{"compound": "Sr2ScReO6", "space_group": "Fm-3m", "system": "+0.75% biaxial strain in the (001) plane", "method": "r2SCAN", "computed band-gap energy [eV]": 0.00}
{"compound": "AlGa5N6", "space_group": "#156", "system": "[11-20] axis strained uniaxially by +1%", "method": "PBEsol", "harmonic mean of the directional hole effective masses [m_0]": 0.516, "strain-induced change in total energy [meV atom⁻¹]": 1.008, "applied uniaxial stress (σ > 0 for tension) [GPa]": 2.926}
{"compound": "NaLa4CoO8", "space_group": "Cmmm", "method": "PBE+U", "E_form [eV/atom]": -3.12}
{"compound": "Ba2SnTiO6", "space_group": "P4/mmm", "system": "+4.5% biaxial strain in the (001) plane", "method": "rigid-ion Morse (force field)", "remark": "without LO-TO splitting", "highest Γ-point phonon frequency [cm⁻¹]": 777}
{"compound": "monoclinic CoGe", "system": "+3% equibiaxial strain in (001)", "method": "PBE", "cell length a [Å]": 12.09, "lattice parameter b [Å]": 3.874, "lattice constant c [Å]": 4.853, "volumetric mass density [g/cm3]": 7.809, "⟨dNN⟩ [Å]": 2.419, "shortest Ge nearest-neighbour distance [Å]": 2.414, "experiment": "CoGe (C2/m): a = 11.65, b = 3.807, c = 4.945 Å (on the paper's own axes); unstrained CoGe (Ni3Sn4 type, C2/m): density 8.24 g/cm³ (pycnometric)"}
{"compound": "SnSi3", "space_group": "R3m", "system": "+1% uniaxial strain along [11-20]", "method": "GFN1-xTB (tight binding)", "strain-induced change in total energy [meV atom⁻¹]": 0.647, "applied uniaxial stress (σ > 0 for tension) [GPa]": 0.867}
{"compound": "tetragonal InLiO2", "system": "uniaxially strained by +2% along [001], zero transverse strain", "method": "PBE", "strain-induced change in total energy [meV atom⁻¹]": 1.203, "applied uniaxial stress (σ > 0 for tension) [GPa]": 1.581}
{"compound": "AlScO3", "space_group": "#161", "system": "+1.6% (0001) biaxial strain, out-of-plane dimension fixed", "method": "PET-OMat-S (machine-learned potential)", "strain-induced change in total energy [meV atom⁻¹]": 8.186, "average in-plane stress (tensile positive) [GPa]": 7.837}
{"compound": "Sr3ZrTiRuO9", "space_group": "P3m1", "method": "r2SCAN", "computed band-gap energy [eV]": 0.00}
{"compound": "InYN2", "space_group": "#6", "method": "PBEsol", "remark": "doubtful", "harmonic mean of the directional hole effective masses [m_0]": 0.576}
{"compound": "BSb", "space_group": "#129", "method": "rev-vdW-DF2", "remark": "doubtful", "mean density of states in a window of roughly ±0.2 eV centred on EF [states/eV per atom]": 0.339, "mean magnitude of the group velocity on the Fermi surface [10⁵ m/s]": 9.164}
{"compound": "PbPtTh", "space_group": "#189", "system": "at the lattice parameters of ThCoPb", "method": "AM05", "mean density of states in a window of roughly ±0.2 eV centred on EF [states/eV per atom]": 0.903}
{"compound": "Zn2CdSSe2", "space_group": "#8", "system": "[100] axis strained uniaxially by -1%", "method": "PBE", "strain-induced change in total energy [meV atom⁻¹]": 0.653, "applied uniaxial stress (σ > 0 for tension) [GPa]": -0.798}
{"compound": "TiTaN2", "space_group": "#123", "method": "r2SCAN", "atomic volume [Å³ per atom]": 10.2}
{"compound": "SnSe2", "system": "nanosheet", "method": "r2SCAN", "ionization potential (IP) [eV]": 6.36}
{"compound": "LaTe3", "system": "sheet, -1% biaxial strain in its plane", "method": "PBE", "avg. in-plane σ2D (tension > 0) [N/m]": -1.800}